First-principles data

Compound, Space group, Functional, Result, measured
CrB-type SrGe, -, r2SCAN, Ge 4s electron count per atom (filled states) 1.6; occupied Ge 4s band center relative to the Fermi level -8.47 eV; Ge 4p electron count per atom (filled states) 3.5; occupied Ge 4p band center relative to the Fermi level -2.36 eV, -
VLiH₄P₄O₁₄, P1̄, r²SCAN+U+rVV10, mean atoms-in-molecules (AIM) basin volume for Li 4.2 Å^3; mean atoms-in-molecules (AIM) basin volume for V 7.9 Å^3; mean atoms-in-molecules (AIM) basin volume for H 1.2 Å^3; mean atoms-in-molecules (AIM) basin volume for P 2.8 Å^3; mean atoms-in-molecules (AIM) basin volume for O 15.8 Å^3, -
NaCaMoF6, P-31c, HSE06, calculated smallest valence-to-conduction band separation at the same k-point 4.57 eV, -
Zr₄Ru₇P₆ (zirconium ruthenium phosphide), Im3̄m, r2SCAN, "ωp 1.71 eV; vF,rms 2.10 ×10⁵ m/s; ρλ 41.7 ×10⁻¹⁶ Ω m²", -
Sr2CoF6, P21/c, r²SCAN+U, cell volume per atom 14.7 A^3/atom, -
intermetallic Sr₂PdAu₄Ga₃, P4̄m2, r2SCAN, width of the energy range where the principal components of Re ε differ in sign 0.00 eV; mean interband ε″ (800–2500 nm) 34, -
intermetallic Nb₁₂InGa₃, Pmmm, r2SCAN, width of the energy range where the principal components of Re ε differ in sign 0.00 eV; mean interband ε″ (800–2500 nm) 48, -
intermetallic ZrTaCr₄, F4̄3m, r2SCAN, average net Bader charge per Zr atom 1.39 e; average net Bader charge per Ta atom 0.50 e; average net Bader charge per Cr atom -0.47 e, -
Zr3Sn, Pm-3m, r2SCAN, cell volume per atom 22.3 A^3/atom, Zr3Sn (Pm-3n): volume 22.31 Å³/atom (diffraction)
K₄AgF₅ (potassium silver fluoride), I4/m, r2SCAN, energy spacing of the two uppermost valence bands 0.00 eV, -
KCdBr2F, P21/m, r²SCAN+rVV10, F 2p electron count per atom (filled states) 5.8; VBM-referenced center of mass of the occupied F 2p partial DOS -2.04 eV, -
hexagonal GeSb2Te4, R-3m, r²SCAN+rVV10, Ge 4s electron count per atom (filled states) 1.9; VBM-referenced center of mass of the occupied Ge 4s partial DOS -7.57 eV; Ge 4p electron count per atom (filled states) 2.2; Sb 5s electron count per atom (filled states) 1.9; VBM-referenced center of mass of the occupied Sb 5s partial DOS -9.24 eV; Sb 5p electron count per atom (filled states) 2.8, -